Simulation summary

At the r2SCAN level, hexagonal NaMgBO₃ (space group P6₃/mmc) shows an average volume per atom of 10.2 Å3/atom. Experiment gives NaMgBO3 (C2/c) a volume of 10.02 Å³/atom (295 K, diffraction).
According to HSE06, orthorhombic Lu₂ZnS₄ (space group Pnma) has an average volume per atom of 23.0 Å3/atom.
At the PBE0 level, rhombohedral Tl₂O₃ (space group R-3c) shows an average volume per atom of 14.2 Å3/atom. Experiment gives Tl2O3 (Ia-3) a volume of 14.65 Å³/atom (diffraction).
At the r2SCAN level, malanite (CuPt₂S₄) shows an average volume per atom of 17.7 Å3/atom.
According to r²SCAN+rVV10, hexagonal Ba(SH)Br (space group P6₃mc) has an average volume per atom of 28.9 Å3/atom.
At the r²SCAN+U level, Ba3Mn2O8 (space group R-3m) shows an average volume per atom of 15.6 Å3/atom. Measurements on it find a volume of 15.53 Å³/atom (295 K, diffraction).
At the r2SCAN level, tetragonal Hg₂SnGeP₄ (space group I-4) shows an average volume per atom of 23.9 Å3/atom.
At the r²SCAN+U level, Sr3FeTiO7 (space group I4mm) shows an average volume per atom of 12.7 Å3/atom.
According to r2SCAN, trigonal Sc₂CoCuSn₂ (space group P3m1) has an average volume per atom of 18.9 Å3/atom.
According to r²SCAN+rVV10, tetragonal SmMnSi (space group P4/nmm) has an average volume per atom of 20.1 Å3/atom.
According to r²SCAN+U, MgV2O4 (space group I41/a) has an average volume per atom of 10.7 Å3/atom. As measured, MgV2O4 (Fd-3m) has a volume of 10.66 Å³/atom (diffraction).
At the HSE06 level, rock salt NiO shows an average volume per atom of 9.1 Å3/atom. Experimentally, it has a volume of 9.12 Å³/atom (diffraction).
At the r2SCAN level, tetragonal Hf₃Os (space group I-42m) shows an average volume per atom of 20.1 Å3/atom.
According to r2SCAN, orthorhombic La₅Ni₄Cu₂In₁₁ (space group Cmmm) has an average volume per atom of 22.3 Å3/atom.
At the r2SCAN level, orthorhombic Y₂Mo₃Ge₄ (space group Pnma) shows an average volume per atom of 17.7 Å3/atom.
At the r2SCAN level, orthorhombic V₆Mo₅Ir (space group Immm) shows an average volume per atom of 14.2 Å3/atom.
According to r²SCAN+rVV10, BaCaSn (space group Pnma) has an average volume per atom of 37.5 Å3/atom.
According to r2SCAN, RbO3 (space group P21/c) has an average volume per atom of 17.7 Å3/atom.
According to r2SCAN, triclinic Na₃Nb₄O₁₂ (space group P1) has an average volume per atom of 12.6 Å3/atom.
At the r²SCAN+rVV10 level, PbLu2Te4 (space group P2/m) shows an average volume per atom of 34.1 Å3/atom.
According to r2SCAN, luberoite (Pt₅Se₄) has an average volume per atom of 18.8 Å3/atom. Experimentally, it has a volume of 18.35 Å³/atom (diffraction).
At the HSE06 level, rhombohedral Cd₄SeS₃ (space group R3m) shows an average volume per atom of 26.3 Å3/atom.
According to r2SCAN, tetragonal LuIn₂Sn (space group P4/mmm) has an average volume per atom of 24.2 Å3/atom.
At the r²SCAN+rVV10 level, α-PdSn₂ shows an average volume per atom of 21.5 Å3/atom. In the lab, it shows a volume of 21.37 Å³/atom (diffraction).